DFT results

1. orthorhombic Mg2VO3 (space group Fddd, No. 70): HSE06 largest local moment 2.19 μB, saturation magnetization 0.00 T, energy advantage of parallel spin alignment over the best alternative arrangement -209 meV per magnetic atom
2. Fe7(BF4)2F19 (space group R-3): r2SCAN+U largest local moment 4.09 μB, saturation magnetization 0.13 T, energy advantage of parallel spin alignment over the best alternative arrangement -125 meV per magnetic atom
3. kagome-staircase nickel orthovanadate: r2SCAN+U (remark: the magnetic order is undecided) largest local moment 1.68 μB, saturation magnetization 0.17 T, energy advantage of parallel spin alignment over the best alternative arrangement 0.0 meV per magnetic atom; vs observed: ordered moment 2.4 μB (single crystal, for Ni, 0.1 K, single-crystal neutron diffraction)
4. Fe6UO12 (space group R-3): r2SCAN largest local moment 3.81 μB, saturation magnetization 0.00 T, energy advantage of parallel spin alignment over the best alternative arrangement -178 meV per magnetic atom